Q: What does PET-OMAD-S (machine-learned potential) give for Ru2IrSi3 in P4/mmm?
A: The average volume per atom is 12.6 Å^3/atom.

Experimentally, KO3Cl (P21/m) has a volume of 17.05 Å³/atom (diffraction).
Task: estimate the GGA-PBEsol result for monoclinic KO3Cl.
Answer: average volume per atom 17.2 Å^3/atom

Q: What does r2SCAN+rVV10 give for TiIrCoGe in No. 119?
A: The average volume per atom is 13.2 Å^3/atom.

Task: estimate the GGA-PBEsol result for LaScO4 in No. 8.
Answer: average volume per atom 12.7 Å^3/atom

Q: What does MACE-MPA-0 (machine-learned potential) give for Mg4Ag3 in No. 139?
A: The average volume per atom is 19.1 Å^3/atom.

Measurements on Zr3GeO8 (I-42m) find a volume of 10.91 Å³/atom (diffraction).
Q: What does HSE give for Zr3GeO8 in No. 215?
A: The average volume per atom is 10.7 Å^3/atom.

Q: What does PET-MAD-S 1.6 (machine-learned potential) give for Pt2AuGa2 in No. 127?
A: The average volume per atom is 15.9 Å^3/atom.

Q: What does PET-OMat-S (machine-learned potential) give for Zr3TiN in No. 12?
A: The average volume per atom is 18.4 Å^3/atom.

Q: What does EAM (force field) give for Pt4Ag in I4/m?
A: The average volume per atom is 15.0 Å^3/atom.

In the lab, WIr3 (P63/mmc) shows a volume of 14.35 Å³/atom (diffraction).
Q: What does r2SCAN+D3(BJ)-ATM give for D019 WIr3 in No. 194?
A: The average volume per atom is 14.4 Å^3/atom.

Q: What does PET-MAD-S 1.6 (machine-learned potential) give for IrCu7 in No. 47?
A: The average volume per atom is 11.9 Å^3/atom.

Q: What does GGA-PBEsol give for Ca2LaYGa4SiGe3 in Cm?
A: The average volume per atom is 21.7 Å^3/atom.

Q: What does SevenNet-l3i5 (machine-learned potential) give for Mg2Zn8Se2TeS7 in Pm?
A: The average volume per atom is 22.4 Å^3/atom.

Task: estimate the MACE-MPA-0 (machine-learned potential) result for Zn2Ga3Al3 in No. 12.
Answer: average volume per atom 16.8 Å^3/atom

Q: What does GGA-PBEsol give for TaMn2Ge in No. 225?
A: The average volume per atom is 12.7 Å^3/atom.

Task: estimate the MACE-MPA-0 (machine-learned potential) result for In2AlNAs2 in No. 119.
Answer: average volume per atom 22.3 Å^3/atom

Task: estimate the rVV10 result for Sn2Te3S in No. 42.
Answer: average volume per atom 34.8 Å^3/atom

Q: What does r²SCAN give for GaAl4N5 in No. 87?
A: The average volume per atom is 8.5 Å^3/atom.

Q: What does GGA-PBEsol give for Sc6Zn2CS in No. 12?
A: The average volume per atom is 18.4 Å^3/atom.

Measurements on HfO2 (P21/c) find a volume of 11.53 Å³/atom (diffraction).
Task: estimate the r²SCAN result for rutile hafnium dioxide in No. 136.
Answer: average volume per atom 12.6 Å^3/atom

Q: What does MACE-MPA-0 (machine-learned potential) give for FeAl6Si2 in No. 189?
A: The average volume per atom is 15.0 Å^3/atom.

Task: estimate the r²SCAN result for MgLu2Ge2 in No. 127.
Answer: average volume per atom 20.9 Å^3/atom

Q: What does SevenNet-0 (machine-learned potential) give for Nb3Ru in Cmcm?
A: The average volume per atom is 17.2 Å^3/atom.

Task: estimate the GGA-PBEsol result for W2MoGe2Si4 in No. 42.
Answer: average volume per atom 13.9 Å^3/atom